Simulation summary

With PBEsol, we obtain for ordered Sc<sub>0.5</sub>Al<sub>0.5</sub>N(010) surface [C2/m] (7.6 Å film) a calculated min. direct gap of 0.768 eV. With PBEsol, we obtain for a neutral vacant zirconium site (Va<sub>Zr</sub>) in HfZrCN [P3m1] (36-atom cell) an average outward displacement of the defect's nearest neighbors of 0.109 Å and a maximum host-atom displacement Δr<sub>max</sub> of 0.135 Å. With LDA, we obtain for ordered BiSeI<sub>0.5</sub>Br<sub>0.5</sub> [Pmn2<sub>1</sub>] (remark: doubtful: it includes the strain energy of another functional's geometry) a formation energy referenced to the Pnma phases of BiSeI and BiSeBr of 3.090 meV atom⁻¹. Calculations on the (10-10) surface plane of WN (tungsten nitride) [P6<sub>3</sub>mc] (5.1 Å film) with PBE yield an E<sub>surf</sub> of 1.04 J m-2. With MACE-MPA-0+D3(BJ) (machine-learned potential), we obtain for neutral oxygen at an interstitial site (O<sub>i</sub>) in moissanite-6H (SiC) (48-atom cell, C-rich) a defect formation enthalpy ΔH<sub>f</sub> of 1.88 eV. With PBEsol, we obtain for the (10-10) surface plane of Ta<sub>2</sub>NbN<sub>3</sub> (tantalum niobium nitride) [P-62c] (4.5 Å film) an average nearest-neighbor distance of 2.002 Å, a vertical distance between the film's topmost and bottommost nuclei of 3.385 Å and a shortest nearest-neighbor distance of 1.984 Å. With LDA, we obtain for neutral antisite silicon on the carbon sublattice (Si<sub>C</sub>) in ordered Sn<sub>0.25</sub>Si<sub>0.75</sub>C [P-43m] (64-atom cell) a calculated max. energy gap near E<sub>F</sub> of 1.014 eV and a calculated E<sub>LUMO</sub> − E<sub>HOMO</sub> of 1.014 eV. With PBEsol, we obtain for HfZrSiO<sub>6</sub> [P1] an average nearest-neighbor distance around Si (CN = 4) of 1.632 Å. With PBE+D3(BJ), we obtain for the (110) surface plane of NaI (sodium iodide) [Fm-3m] (4.5 Å film) (remark: doubtful: it includes the strain energy of another functional's geometry) an E<sub>surf</sub> of 0.29 J m-2. With GLLB-SC, we obtain for the (110) surface plane of GaP (gallium phosphide) (11.7 Å film) a calculated min. direct gap of 2.657 eV. As measured, bulk GaP (zincblende, F-43m) has a smallest direct gap of 2.78 eV (300 K, at zone centre). With PBEsol, we obtain for the (001) surface plane of Li<sub>2</sub>TiF<sub>6</sub> (lithium titanium fluoride) [P4<sub>2</sub>/mnm] (4.5 Å film) an ionization energy of 8.42 eV. Calculations on Hf<sub>3</sub>ScN<sub>4</sub> (hafnium scandium nitride) [Pm-3m] with r2SCAN (remark: doubtful) yield a density of electronic states g(E) within roughly 0.4 eV on either side of the Fermi level of 0.255 states/eV per atom. With r2SCAN, we obtain for Hf<sub>3</sub>Zr<sub>4</sub>ON<sub>6</sub> [P-1] (close pair) an a-axis length of 6.421 Å, a b of 7.207 Å, a cell length c of 8.562 Å and a minimum O–O separation of 3.211 Å. With r2SCAN, we obtain for the (11-20) surface plane of YTaC<sub>2</sub> (yttrium tantalum carbide) [R-3m] (8.1 Å film) an E<sub>surf</sub> of 2.61 J m-2. Calculations on Ge(311) surface (7.0 Å film, hydrogen-capped) with PBEsol yield an electron affinity of 3.44 eV. Calculations on a neutral vacant copper site (Va<sub>Cu</sub>) in spinel CuCr<sub>2</sub>Se<sub>4</sub> (28-atom cell, from the pure elements) with r2SCAN (remark: doubtful: it includes the strain energy of another functional's geometry) yield a defect formation enthalpy ΔH<sub>f</sub> of 0.72 eV. Calculations on NbWCN [Pmm2] with PBE yield a density of electronic states g(E) within roughly 0.4 eV on either side of the Fermi level of 0.123 states/eV per atom. Calculations on the (001) surface of NiH [Fm-3m] (5.6 Å film) with PBEsol yield an electron work function of 4.95 eV. With PBE, we obtain for the (100) surface plane of Al-Cd compound Al<sub>2</sub>Cd [I4/mmm] (9.1 Å film) an E<sub>surf</sub> of 0.64 J m-2. With HSE06@PBE, we obtain for ZrO2 [Pca21] a calculated min. direct gap of 6.017 eV. Measurements on ZrO2 (monoclinic, P21/c) find a smallest direct gap of 5.3 eV (electron energy loss spectroscopy). With PBE, we obtain for the (100) surface plane of HfCoNiSi<sub>2</sub> (hafnium cobalt nickel silicide) [I-4m2] (3.7 Å film) (remark: doubtful: it includes the strain energy of another functional's geometry) an E<sub>surf</sub> of 2.27 J m-2. With rev-vdW-DF2, we obtain for NaBa3N [P63/mmc] a calculated band gap of 0.00 eV. When NaBa3N (P63/mmc) is measured, the band gap is 0 eV (metallic, no gap). With LAK, we obtain for Nb<sub>2</sub>Cd<sub>3</sub>Sb<sub>3</sub>P [R3m] (remark: doubtful: it includes the strain energy of another functional's geometry) a formation energy per atom of 0.11 eV atom⁻¹. Calculations on a neutral vacant aluminum site (Va<sub>Al</sub>) (4-fold site) in Ba-Al compound BaAl<sub>4</sub> [I4/mmm] (45-atom cell, Al-rich) with PBE+D3(BJ) (remark: doubtful: it includes the strain energy of another functional's geometry) yield a defect formation enthalpy ΔH<sub>f</sub> of 1.40 eV. Calculations on an arsenic atom occupying a selenium lattice site (As<sub>Se</sub>) (site 4 of 5) in ordered ZrSnS<sub>1.5</sub>Se<sub>2.5</sub> [P1] (1 in 10) with r2SCAN (remark: doubtful: it includes the strain energy of another functional's geometry) yield an energy of substitution of 1.81 eV. Calculations on Ta<sub>3</sub>Nb<sub>2</sub>VN<sub>6</sub> (tantalum niobium vanadium nitride) [P3] with revTPSS yield a calculated band gap of 0.00 eV. Calculations on HfSnS<sub>2</sub>Se<sub>2</sub> [Cm] with PBE+D3(BJ) yield a formation energy per atom of -0.93 eV atom⁻¹. Calculations on In3Al2N5 [Cm] with PBEsol yield a density of 5.864 g/cm³, an average nearest-neighbor distance of 1.968 Å, an a-axis length of 11.17 Å, a b of 3.333 Å, a cell length c of 8.213 Å and a conventional-cell β of 119.8 deg. With LDA, we obtain for the (100) surface of Ga2AlAs3 [Imm2] (6.0 Å film) (remark: doubtful: it includes the strain energy of another functional's geometry) an E<sub>surf</sub> of 0.88 J m-2. With SevenNet-0 (machine-learned potential), we obtain for TlYS2 [R-3m] a volume of 26.7 Å3/atom. With GW (G₀W₀@PBE), we obtain for TiCl<sub>4</sub> (titanium chloride) [C2/c] a calculated band gap of 4.64 eV. Calculations on Ruddlesden-Popper Ba<sub>2</sub>SnO<sub>4</sub>(001) surface [I4/mmm] (13.2 Å film) with HSE06@PBE yield an electron affinity of 0.94 eV.